Computed values

| compound | space group | case | measured | theory | remark | result |
|---|---|---|---|---|---|---|
| Au2CuSn3 | R-3c | (11-20) surface, 11.1 Å film | - | r²SCAN+SOC | doubtful | D(E) averaged from about 0.2 eV below to about 0.2 eV above E_F 0.451 states/eV per atom |
| hafnium zirconium sulfide Hf₂ZrS₆ | - | ultrathin sheet | - | DFT (PBEsol) | - | CBM depth below vacuum 5.26 eV |
| Al3InN4 | P-43m | - | - | optB88-vdW | - | mean atomic volume 11.9 Å^3/atom |
| CdCl2-type CoCl₂ | R-3m, rhombohedral | ultrathin sheet, 4L | - | DFT (PBE) | - | E_vac − E_VBM 6.15 eV |
| gallium phosphide GaP | - | - | volume 20.24 Å³/atom (diffraction) | r2SCAN meta-GGA | - | mean atomic volume 20.6 Å^3/atom |
| 3R-InSe | - | ultrathin sheet, 2L | - | DFT-LDA | - | E_vac − E_VBM 5.85 eV |
| ordered InSb₀.₅As₀.₅ | P-4m2, tetragonal | - | - | PBE+D3(BJ) | - | max. Γ phonon freq. (computed cell) 199.5 cm⁻¹; mixing enthalpy with respect to F-43m InSb and F-43m InAs 20.62 meV/atom |
| intermetallic Mn₃Ni₆InGa₂ | P-3m1, trigonal | - | - | DFT (PBE) | - | D(E) averaged from about 0.4 eV below to about 0.4 eV above E_F 0.686 states/eV per atom; spin polarization around the Fermi energy -28.22 %; largest on-site spin moment 3.360 μB |
| SrPbRuFeO₆ | F-43m, cubic | - | - | MACE-MPA-0 (machine-learned potential) | doubtful: the cell and its end members may not have kept one structure | mixing enthalpy with respect to Fm-3m Sr₂RuFeO₆ and Fm-3m Pb₂RuFeO₆ 14.17 meV/atom |
| niobium molybdenum arsenide NbMo₃As₄ | Pm, monoclinic | neutral Mo vacancy defect (site 1 of 3), 32-atom supercell, -1% in-plane biaxial strain, (001)-oriented in the ordered crystal's frame | - | r²SCAN+rVV10 | - | D(E) averaged from about 0.4 eV below to about 0.4 eV above E_F 0.471 states/eV per atom |
| Ga3AlP4 | P-4m2 | Zn substituting for Ga (site 1 of 2), 16.7% Zn | - | DFT (PBEsol) | - | unit-cell parameter a 3.841 Å; lattice parameter c 10.89 Å; doped-site bond distance d_avg, averaged over the 4 nearest neighbours 2.335 Å; volume change per atom -0.504 % |
| CaN2 | I4/mmm | - | a = 3.575, c = 5.984 Å (298 K, powder X-ray diffraction) | DFT (PBE) | - | unit-cell parameter a 3.614 Å; lattice parameter c 5.965 Å; theoretical density 2.903 g/cm^3; average nearest-neighbor distance ⟨d_NN⟩ 1.622 Å; minimum distance between any two atoms 1.256 Å |
| Mg₆As₂BiSb | C2, monoclinic | neutral As vacancy defect (site 1 of 2), relative to the pure elements, supercell of 30 atoms | - | r2SCAN meta-GGA | doubtful: it includes the strain energy of another functional's geometry | E_form 3.80 eV |
| ordered Ga₀.₂Al₀.₈P₀.₆As₀.₄(100) surface | Imm2, orthorhombic | 4.0 Å slab | - | PBE0@PBE | - | computed bandgap 3.49 eV |
| titanium tin nitride Ti₃Sn₃N₈ | P-6, hexagonal | C incorporated on the N sublattice (next to 3 Ti), 4.17% C-doped | - | DFT (PBE) | - | total spin magnetic moment of the cell 1 μB; largest on-site spin moment 0.341 μB |
| ordered CdS₀.₅Se₀.₅(11-20) surface | P3m1, trigonal | 4.2 Å slab | - | HSE06@PBE | - | CBM depth below vacuum 3.50 eV |